Computed values

PBEsol predicts that Al3Pt3Ti2 [R-3m, #166] (2/2 superlattice) has a heat of formation of -0.72 eV per atom. HSE06 predicts that L12 AgPt3 has a calculated E_gap of 0.00 eV. PET-OMat-S (machine-learned potential) predicts that Al2NbTi [P4/mmm, #123] (2/2 superlattice) has a heat of formation of -0.35 eV per atom. r2SCAN gives As2LaP2Sc3 [Cmmm, #65] (1/1 superlattice) a calculated E_gap of 0.00 eV. RPA@r2SCAN predicts that FMoSe2 [R-3m, #166] (remark: doubtful: the cell's symmetry or starting geometry may have kept it from a lower structure) has a heat of formation of -0.46 eV per atom. PBEsol predicts that Ag2AlGaO4 [P-3m1, #164] (1/1 superlattice) has an effective mass of electrons of 0.40 m_e. PBEsol predicts that BCMn4 [P4/mcc, #124] (1/1 superlattice) has a density of states N(E) averaged over approximately EF ± 0.4 eV of 1.118 states/eV per atom. PBEsol gives AlB4In [Pmma, #51] (2/2 superlattice) a density of states N(E) averaged over approximately EF ± 0.4 eV of 0.164 states/eV per atom, a Hill-averaged shear modulus GH of 78.44 GPa, a Young's modulus (Voigt–Reuss–Hill average) of 203.2 GPa, a Hill-averaged Poisson ratio of 0.295, a polycrystalline P-wave velocity of 7.249 km/s and a polycrystalline transverse sound velocity of 3.905 km/s. HSE06 gives CrMn2O8W [C2/m, #12] (2/2 superlattice) a calculated E_gap of 1.26 eV. PBEsol gives Co2MgNb [Fm-3m, #225] a calculated E_gap of 0.00 eV. r2SCAN-L gives Ni3C [P6322] a density of states N(E) averaged over approximately EF ± 0.4 eV of 0.681 states/eV per atom. PBEsol gives NbTi [P-3m1, #164] (2/2 superlattice) a density of states N(E) averaged over approximately EF ± 0.4 eV of 1.363 states/eV per atom. PBEsol+D3(BJ) gives Ag2Al2La [I4/mmm, #139] a density of states N(E) averaged over approximately EF ± 0.4 eV of 0.641 states/eV per atom. r2SCAN gives BiCoGaInLa [Pmmm, #47] (1/1 superlattice) a Debye characteristic temperature from elastic data of 223.1 K. r2SCAN predicts that AgCl3FeI [P1, #1] has an effective mass of electrons of 2.19 m_e. r2SCAN gives Ag2GaRuSc4 [R-3m, #166] a density of states N(E) averaged over approximately EF ± 0.4 eV of 0.576 states/eV per atom. r2SCAN gives AgPtCu2 [P2/m] (1 + 1 superlattice) a V/N of 14.1 Å3/atom. MACE-MPA-0 (machine-learned potential) predicts that Fe3NbPt3Ti [Pmm2, #25] (1/1 superlattice) has a Hill-averaged shear modulus GH of 95.63 GPa, a Young's modulus (Voigt–Reuss–Hill average) of 248.6 GPa, a largest normal-mode wavenumber at the simulation cell's Brillouin-zone center of 240.3 cm⁻¹, a Hill-averaged Poisson ratio of 0.300, a polycrystalline P-wave velocity of 5.051 km/s and a polycrystalline transverse sound velocity of 2.701 km/s. HSE06+D3 predicts that a two-dimensional structure of AlGaSSe (parallel bilayer, Se-on-Se stacking) has a cell length a of 3.665 Å, a mean NN distance of 2.385 Å, a geometric thickness (center to center of the outermost atoms) of 12.85 Å and a center-to-center interlayer distance of 8.167 Å. PET-OMat-S (machine-learned potential) gives AlFe6Ga [Pmmm, #47] (3/3 superlattice) a bulk modulus B of 117 GPa. r2SCAN predicts that GeSiTaV2Zr [Pm, #6] (2/2 superlattice) has a density of states N(E) averaged over approximately EF ± 0.4 eV of 0.447 states/eV per atom. In the lab, B2Ta (P6/mmm) shows a volume of 8.93 Å³/atom (diffraction). HSE06 predicts that AlB2-type B2Ta has a V/N of 9.1 Å3/atom. PBEsol gives CoN [F-43m] a heat of formation of -0.04 eV per atom. HSE06 gives B2CoSc [Amm2, #38] (remark: doubtful: it relaxed to a cell whose proportions differ from the given one's by over 8%) a V/N of 11.6 Å3/atom. rSCAN gives TiVMo2Se4Te4 [P3m1] (1 + 1 superlattice) a magnetization M of 0.09 μB per atom. PBEsol+U predicts that CuNiO2 [Pmmm, #47] (1/1 superlattice) has a density of states N(E) averaged over approximately EF ± 0.4 eV of 0.376 states/eV per atom. r2SCAN gives CuNiPdTa [Pmm2, #25] (2/2 superlattice) a heat of formation of -0.20 eV per atom. LDA predicts that a sheet of Sb2S2Te (two layers, parallel, S over Te) has an electron affinity (EA) of 5.11 eV. rVV10 predicts that a two-dimensional structure of At2Sn (parallel bilayer, At-on-Sn stacking) has a calculated Eg (direct) of 1.433 eV. rSCAN gives Cu4Ge2SSe4Te [Cm, #8] (1/1 superlattice) (remark: doubtful: the gap is so narrow that the bands may be inverted) an effective mass of electrons of 0.16 m_e. r2SCAN predicts that Ni3HgAlGa [Pmmm] (1 + 1 superlattice) has a calculated E_gap of 0.00 eV. HSE06 gives NbMo2Al [P4/mmm] a V/N of 15.8 Å3/atom.